DFT results

Nb4CN2 in C2/m, #12 / r²SCAN / magnetic moment: 0.00 μB/atom
CaPbZr2O6 in Pmc21 / r²SCAN (remark: with spin-orbit coupling) / energy above competing phases: 34 meV/atom
InPtZrLi in F-43m, #216 / r²SCAN / bulk modulus: 131 GPa
Bi12SiO20 in I23, wavelength: 248, thickness: 2000, diameter: 50, bias: 3, gap: HSE06, bands: semilocal / a photodiode's simulation (drift-diffusion, with HSE06's gap and AMSET on r2SCAN's bands) / photodiode bandwidth: 0.77 GHz / quantum efficiency at 248 nm: 100 % / bandwidth-efficiency product: 0.77 GHz / saturation current density: 148.0 A/cm²
U3BaK4O12 in Fmm2, #42 / r²SCAN / electronic permittivity by r2SCAN: 3.65
moissanite-6H (silicon carbide) / at 0 K, r2SCAN / largest clamped Pockels coefficient r: 0.28 pm/V / largest clamped n³r over the permittivity along the field: 0.48 pm/V / clamped n³r in the best direction: 4.8 pm/V
InMg2SbTe2 in R3m, #160 / r2SCAN+rVV10 / formation energy: -0.66 eV/atom
Cs2Mg3W4O16 in I-42d / r2SCAN+U / shear modulus: 11 GPa / Young's modulus: 26 GPa
ZrNH in F-43m, #216 / r²SCAN / electron mass in the lightest direction: 0.56 mₑ / electron mass in the heaviest direction: 0.56 mₑ / electrons' distance to the next band at their edge: 1.53 eV / electrons' least distance to the next band, among the states near their edge: 1.27 eV / distance from the electrons' edge to the other spin's: 0.00 eV / hole mass in the lightest direction: 0.93 mₑ
MoCoN2 in P6_3/mmc, #194 / r²SCAN / magnetic moment: 0.00 μB/atom
Mo3Ga4Mn2BeMgO16(01-12) surface in P3m1, #156 / r²SCAN (remark: may be polar) / surface energy: 1.56 J/m2
Pt2SrSi in R-3m, #166 / anisotropic Eliashberg theory in r2SCAN / superconducting temperature by anisotropic Eliashberg theory in r2SCAN: 1.6 K
Cu2Ti3O8 in C2/m / r2SCAN+U / magnetic moment: 0.00 μB/atom
marcasite lithium superoxide in Pnnm, #58 / r²SCAN / bulk modulus: 54 GPa
ErSrS2(0001) surface in R-3m, #166 / r²SCAN / work function: 3.04 eV
TiHfC2 in R-3m, #166 / r²SCAN / density: 9.17 g/cm³ / energy above competing phases: 47 meV/atom / cohesive energy: 7.55 eV/atom / states at Fermi level: 0.12 per eV per atom
TiN3 in P4/mmm, #123 / r²SCAN / density: 3.34 g/cm³ / energy above competing phases: 246 meV/atom / cohesive energy: 5.52 eV/atom / states at Fermi level: 0.38 per eV per atom
Bi5Pd2Ge3Sb5O30 in C2 / HSE / theoretical band gap: 2.68 eV
CaWO4 (calcium tungstate) in Cmcm, #63, (010) facet / r²SCAN / surface energy: 0.31 J/m2
In3Au2Cs in P-3m1, #164 / r²SCAN / formation energy: -0.29 eV/atom
Ta5W4B2 in Pmmn / r²SCAN / shear modulus: 119 GPa / Young's modulus: 313 GPa
ScSb3O6 in P2_1, #4 / HSE / theoretical band gap: 3.44 eV
Ga2ZnLi4(10-11) surface in R-3m, #166 / r²SCAN / work function: 2.75 eV
diaspore (AlO(OH)) in Pnma / r²SCAN / volume: 7.4 Å³/atom [experiment: volume = 7.37 Å³/atom (diffraction)]